Computed values

When NaAuBr2 (space group R-3m) is calculated with r²SCAN, the average electron effective mass is 0.27 m_0.
As measured, CrN (Fm-3m) has a volume of 8.92 Å³/atom (diffraction). We ran PET-OMat-S (machine-learned potential) on rock-salt CrN (space group Fm-3m) (remark: not the ground state) and found that its cell volume per atom is 8.8 Å^3/atom.
We ran GGA-PBE on Cr6Co16Ge7 (space group Fm-3m) and found that its lattice parameter a is 11.30 angstrom.
When cubic Nb-Mo compound NbMo (space group Pm$\bar{3}$m) is calculated with r²SCAN, the ΔH$_f$ is -0.14 eV atom⁻¹.
When orthorhombic Ni-Ag-Al compound Ni$_3$Ag$_3$Al$_2$ (space group Pmm2) (+1% isotropic strain within the (001) plane) is calculated with PET-OMat-S (machine-learned potential), the energy relative to the unstrained structure is 1.292 meV per atom and the direction-averaged in-plane stress σ$_{ip}$ (positive for tension) is 1.453 GPa.
We ran GGA-PBE on tetragonal Hf$_3$VCN$_3$ (space group I4mm) (-1% isotropic strain within the (001) plane) (remark: doubtful) and found that its density of states within about 0.2 eV of the Fermi energy is 0.423 states/eV per atom, its energy relative to the unstrained structure is 4.467 meV per atom and its direction-averaged in-plane stress σ$_{ip}$ (positive for tension) is -6.496 GPa.
We ran r²SCAN on monoclinic HfWO$_4$ (hafnium tungsten oxide) (space group Pc) and found that its cell volume per atom is 10.9 Å^3/atom.
We ran GGA-PBEsol on antiperovskite Li$_3$OCl (+2.25% (111) biaxial strain, out-of-plane dimension fixed) and found that its energy relative to the unstrained structure is 4.135 meV per atom and its direction-averaged in-plane stress σ$_{ip}$ (positive for tension) is 2.929 GPa.